DFT results

DFT-r2SCAN gives ZnTiO3 (Pm-3m) (at 8 GPa) a cell volume per atom of 11 Å3/atom.

SevenNet-0 (machine-learned potential) gives In5PAs4 (I-4, no. 82) a lowest zone-center optical phonon frequency (negative if imaginary) of 59.59 cm⁻¹.

DFT-PBEsol gives Ga2Zn3Pt3 (Pmm2, no. 25) a formation enthalpy of -0.4 eV atom⁻¹.

DFT-PBEsol predicts that Bi2FeAlO6 (R3) (remark: not the ground state; doubtful) has a hole conductivity effective mass (directional harmonic mean) of 4.891 m0.

GFN1-xTB (tight binding) gives Sn2Ge3Si3 (Cm) (-0.8% uniaxial strain along [001]) an E_strain of 0.344 meV atom⁻¹ and a σ (uniaxial, tension positive) of -0.540 GPa.

GW (G₀W₀@PBE) gives pyrite-type TiO2 (Pa-3, no. 205) a theoretical minimum direct band gap of 2.834 eV. When TiO2 (anatase, I41/amd) is measured, the smallest direct gap is 3.98 eV (experiment quoted from earlier work).

DFT-r2SCAN gives WMo2ReS8 (Pmm2) (+1.5% uniaxial strain along [001]) a theoretical band gap of 0.0 eV.

PBE+D3(BJ) gives HgCd3S2Se2 (Pmm2, no. 25) (+1.5% biaxial strain in the (100) plane, other dimensions held) (remark: doubtful: the gap is so narrow that the bands may be inverted) a CBM effective mass of 0.04 m0.

DFT-PBEsol gives TiZrHf2O8 (C222, no. 21) (+3% biaxial strain in the (001) plane) a theoretical band gap of 3.0 eV.

DFT (LDA) predicts that GeSi2 (P3m1, no. 156) (-2.4% biaxial strain in the (11-20) plane) (remark: without LO-TO splitting) has a highest phonon wavenumber at q = 0 (without LO–TO splitting) of 514 cm⁻¹.

DFT-PBEsol predicts that TiZrO4 (Cm, no. 8) (-1.6% uniaxial strain along [010]) has an E_strain of 2.097 meV atom⁻¹ and a σ (uniaxial, tension positive) of -2.885 GPa.

revTPSS predicts that TiGeSi2O8 (P3m1, no. 156) (remark: doubtful) has a CBM effective mass of 4.71 m0.

GW (G₀W₀@PBE) predicts that antifluorite K2Se (Fm-3m) (+3% biaxial strain in the (001) plane, other dimensions held) has a theoretical band gap of 3.7 eV.

HSEsol predicts that rokühnite (H4FeO2Cl2) has a highest spin magnetic moment among all atomic sites of 3.672 μ_B.

LAK predicts that MnFeNi6 (P4/mmm) (remark: doubtful: it includes the strain energy of another functional's geometry) has a formation enthalpy of -0.2 eV atom⁻¹.

DFT-PBE gives ScCrSi (Amm2) a unit-cell parameter a of 3.719 Å, a unit-cell edge length b of 11.72 Å and a lattice parameter c of 6.750 Å.

DFT-r2SCAN predicts that Pb3C2Ge (P3m1, no. 156) has a cell volume per atom of 23 Å3/atom.

DFT-PBEsol gives sulphohalite (Na6S2O8FCl) a theoretical minimum direct band gap of 4.846 eV.

MACE-MPA-0 (machine-learned potential) gives Hf3CoRu2B3 (Amm2) (+2% biaxial strain in the (100) plane) a cell volume per atom of 13 Å3/atom.

PBE0@PBE predicts that MoWO6 (P4mm) (-1.6% biaxial strain in the (001) plane) has a theoretical minimum direct band gap of 2.338 eV.

MACE-MPA-0 (machine-learned potential) predicts that Mo2WV2C5 (R-3m, no. 166) (remark: without LO-TO splitting) has a highest phonon wavenumber at q = 0 (without LO–TO splitting) of 630 cm⁻¹.

DFT-PBEsol predicts that In2Cd3GeO8 (Cm, no. 8) has a cell volume per atom of 14 Å3/atom.

DFT-PBE predicts that BiGaO4 (P3121, no. 152) (+3% biaxial strain in the (0001) plane) (remark: doubtful) has a hole conductivity effective mass (directional harmonic mean) of 6.195 m0.

DFT (LDA) predicts that In7As6Sb (I-4m2, no. 119) has a cell volume per atom of 28 Å3/atom.

DFT-PBEsol predicts that CaFe4O8 (R-3m) has an electronic density of states near the Fermi level (within about 0.4 eV) of 0.624 states/eV per atom, a spin polarization around the Fermi energy of -99.00 % and a highest spin magnetic moment among all atomic sites of 1.318 μ_B.

DFT-PBEsol predicts that Fe2BaAs2 (I4/mmm, no. 139) (at 20 GPa) has a unit-cell parameter a of 3.815 Å, a lattice parameter c of 10.92 Å, a density of 8.337 g/cc and an average nearest-neighbour interatomic distance of 2.409 Å.

r²SCAN+rVV10 gives ReMoS4 (P-3m1, no. 164) an electronic density of states near the Fermi level (within about 0.4 eV) of 0.433 states/eV per atom.

SevenNet-0 (machine-learned potential) predicts that In8CoY2 (P4/mmm, no. 123) has a formation enthalpy of -0.3 eV atom⁻¹.

MACE-MPA-0 (machine-learned potential) gives LaTiPb (P63/mmc) a formation enthalpy of -0.1 eV atom⁻¹.

DFT-PBE predicts that Al3GaTi4 (Pmmm, no. 47) (+1.5% biaxial strain in the (010) plane) has a theoretical band gap of 0.0 eV.

DFT-r2SCAN gives K2ZrMoO6 (P4/mmm) (at 6 GPa) a ΔV/V_0 of -3.370 %.

PBE+D3(BJ) gives beta-InSe (remark: without LO-TO splitting) a highest phonon wavenumber at q = 0 (without LO–TO splitting) of 224 cm⁻¹. Experimentally, it has a highest zone-centre phonon of 227 cm⁻¹ (micro-Raman at room temperature).